{"formula": "Mg2InGa", "sg": "P4/mmm, No. 123", "xc": "PBEsol", "mean atomic volume [Å³ per atom]": 21}
{"formula": "TlInSe", "sg": "P21/m, No. 11", "xc": "PBEsol", "mean atomic volume [Å³ per atom]": 30}
{"formula": "GaTe", "sg": "R3m", "measured": "GaTe (C2/m): volume 29.94 Å³/atom (diffraction)", "xc": "LDA", "mean atomic volume [Å³ per atom]": 29}
{"formula": "MgHfZn", "sg": "I4mm, No. 107", "xc": "HSE06", "mean atomic volume [Å³ per atom]": 19}
{"formula": "MoTaNbC3", "sg": "P4mm, No. 99", "xc": "r2SCAN+rVV10", "mean atomic volume [Å³ per atom]": 11}
{"formula": "hexagonal sodium phosphide", "measured": "volume 23.32 Å³/atom (165 K, diffraction)", "xc": "BLYP", "mean atomic volume [Å³ per atom]": 24}
{"formula": "anatase titania", "case": "-0.75% [100] uniaxial strain", "measured": "unstrained TiO2 (I41/amd): volume 11.36 Å³/atom (diffraction)", "xc": "PET-MAD-S 1.6+D3(BJ) (machine-learned potential)", "mean atomic volume [Å³ per atom]": 11}
{"formula": "LiCuH", "sg": "P4/mmm, No. 123", "xc": "BEEF-vdW", "mean atomic volume [Å³ per atom]": 10}
{"formula": "Cu2TlAlSe4", "sg": "I-42m, No. 121", "xc": "PBE0", "mean atomic volume [Å³ per atom]": 24}
{"formula": "HfZr3GeSi", "sg": "C2, No. 5", "xc": "HSE06", "mean atomic volume [Å³ per atom]": 19}
{"formula": "SrCaAl2Si2O8F2", "sg": "C2, No. 5", "case": "-1.5% isotropic strain within the (010) plane", "xc": "PBEsol", "mean atomic volume [Å³ per atom]": 11}
{"formula": "Zr3S2Se4", "sg": "R3", "case": "at 1.5 GPa", "xc": "r2SCAN+D3(BJ)", "mean atomic volume [Å³ per atom]": 24}